DFT results

Pb<sub>4</sub>SnSTe<sub>4</sub> (R-3m, #166), (10-10) biaxial strain, ε = -1%
functional: r²SCAN
minimum optical phonon frequency ω<sub>min</sub> at the Γ point (imaginary modes negative): -25.09 cm^-1

NaIn<sub>3</sub>P<sub>2</sub>Se<sub>2</sub> (P-4m2, #115)
functional: PET-OMAD-S (machine-learned potential)
minimum optical phonon frequency ω<sub>min</sub> at the Γ point (imaginary modes negative): 36.41 cm^-1

Ba3CaS4 (Cmmm)
functional: vdW-DF-C09
calculated band gap E<sub>g</sub>: 2.03 eV

Ga<sub>2</sub>Te<sub>2</sub>BrI (Cm, #8)
functional: r2SCAN+D3(BJ)
hole effective mass (harmonic mean over directions): 0.425 m_0

BaGaPO (P3m1, #156)
functional: MACE-MPA-0 (machine-learned potential)
minimum optical phonon frequency ω<sub>min</sub> at the Γ point (imaginary modes negative): 86.52 cm^-1

Ti<sub>2</sub>ZrS<sub>4</sub>Se<sub>2</sub> (P3m1, #156)
functional: LDA
D(E) averaged from about 0.2 eV below to about 0.2 eV above E<sub>F</sub>: 0.258 states/eV per atom

Fr<sub>2</sub>MoAgI<sub>6</sub> (Fm-3m, #225)
functional: optB88-vdW
volume per atom: 40.0 Å³/atom

ZrScFePd (I4/mmm, #139)
functional: PBEsol+DMFT
largest long-lived d-shell local moment in the paramagnetic state: 0.507 μB
largest instantaneous d-shell moment m<sub>inst</sub>: 1.782 μB
ratio of the quasiparticle effective mass to the band mass: 1.401

Sr<sub>2</sub>CuO<sub>2</sub>Cl (R-3m, #166), constrained to the Sr<sub>2</sub>CuO<sub>2</sub>Br lattice
functional: revTPSS
calculated minimum vertical band gap: 2.619 eV

TiNb<sub>2</sub>Sb (P4<sub>2</sub>/mmc, #131)
functional: GGA-PBEsol
volume per atom: 17.7 Å³/atom

Al<sub>3</sub>AsSb<sub>2</sub> (P3m1, #156)
functional: PET-OMAD-S (machine-learned potential)
remark: without LO-TO splitting
ω<sub>max</sub>(Γ): 345 cm^-1

Zr3S2Se4 (R3)
functional: HSE06+D3
calculated minimum vertical band gap: 1.902 eV

FeB-type hafnium monosilicide (Pnma, #62), (100) biaxial strain, ε = +1%
functional: GGA-PBEsol
D(E) averaged from about 0.2 eV below to about 0.2 eV above E<sub>F</sub>: 0.220 states/eV per atom
strain energy E<sub>s</sub>: 2.934 meV atom⁻¹
⟨σ<sub>∥</sub>⟩ (tension positive): 2.825 GPa

copper tantalum nitride (CuTaN<sub>2</sub>) (P4/mmm, #123)
functional: LDA (VWN)
D(E) averaged from about 0.2 eV below to about 0.2 eV above E<sub>F</sub>: 0.403 states/eV per atom
mean Fermi speed: 5.748 10⁵ m/s

ordered Sn<sub>0.5</sub>Ge<sub>0.5</sub> (P-3m1, #164)
functional: WC
D(E) averaged from about 0.2 eV below to about 0.2 eV above E<sub>F</sub>: 0.240 states/eV per atom
mean Fermi speed: 4.484 10⁵ m/s

Sr2PbS4 (P21/m)
functional: GGA-PBEsol
remark: doubtful
average high-frequency dielectric constant: 6.356
zero-frequency electronic refractive index (directional average): 2.521

Ca<sub>2</sub>PdCuAl<sub>4</sub> (Amm2, #38)
functional: PET-MAD-S 1.6 (machine-learned potential)
remark: without LO-TO splitting
ω<sub>max</sub>(Γ): 330 cm^-1

wurtzite beryllia, +1% [1-100] uniaxial strain
functional: GW (G0W0 from HSE06)
calculated minimum vertical band gap: 11.13 eV
experiment: unstrained BeO (wurtzite, P63mc): band gap = 10.6 eV

barium aluminum sulfide (BaAl<sub>2</sub>S<sub>4</sub>) (Cccm, #66)
functional: GGA-PBEsol
total (electronic + ionic) dielectric constant: 8.1

orthorhombic silver aluminum oxide
functional: LDA
remark: doubtful: it includes the strain energy of another functional's geometry
ΔE<sub>f</sub>: -2.13 eV/atom

zinc-blende indium(III) nitride, +1% [110] uniaxial strain
functional: GGA-PBEsol
volume per atom: 15.5 Å³/atom
experiment: unstrained InN (P63mc): volume = 15.39 Å³/atom (diffraction)

ZnAgAl<sub>2</sub> (P4/mmm, #123)
functional: r²SCAN
volume per atom: 16.0 Å³/atom

barium metagermanate (BaGeO<sub>3</sub>) (R-3, #148), (11-20) biaxial strain, ε = +1%
functional: rigid-ion Morse (force field)
volume per atom: 14.2 Å³/atom

Rb3KPo2 (P-4m2)
functional: GGA-PBEsol
average high-frequency dielectric constant: 3.900
zero-frequency electronic refractive index (directional average): 1.975

ordered Ga<sub>0.2</sub>Al<sub>0.8</sub>P (I-4, #82), (001) biaxial strain, ε = -1.6%
functional: r²SCAN
volume per atom: 20.1 Å³/atom

MgLiCuZn (F-43m, #216)
functional: HISS
bulk modulus K: 49 GPa

Rh<sub>2</sub>ZnAl (Fm-3m, #225)
functional: GGA-PBEsol
D(E) averaged from about 0.2 eV below to about 0.2 eV above E<sub>F</sub>: 0.281 states/eV per atom
mean Fermi speed: 7.713 10⁵ m/s

ordered CdS<sub>0.8</sub>Se<sub>0.2</sub> (R3m, #160), under 8 GPa
functional: r²SCAN
remark: without LO-TO splitting
ω<sub>max</sub>(Γ): 339 cm^-1

InAl<sub>4</sub>P<sub>4</sub>As (R3m, #160)
functional: HSE06
calculated band gap E<sub>g</sub>: 1.93 eV

V<sub>8</sub>Pd (I4/mmm, #139), under 4.5 GPa
functional: HISS
D(E) averaged from about 0.2 eV below to about 0.2 eV above E<sub>F</sub>: 0.676 states/eV per atom

K<sub>4</sub>ZnSb<sub>2</sub> (R-3m, #166)
functional: GGA-PBEsol
minimum optical phonon frequency ω<sub>min</sub> at the Γ point (imaginary modes negative): 24.93 cm^-1

BaAg<sub>2</sub>PtAu (I4mm, #107)
functional: r2SCAN+SOC
D(E) averaged from about 0.2 eV below to about 0.2 eV above E<sub>F</sub>: 0.338 states/eV per atom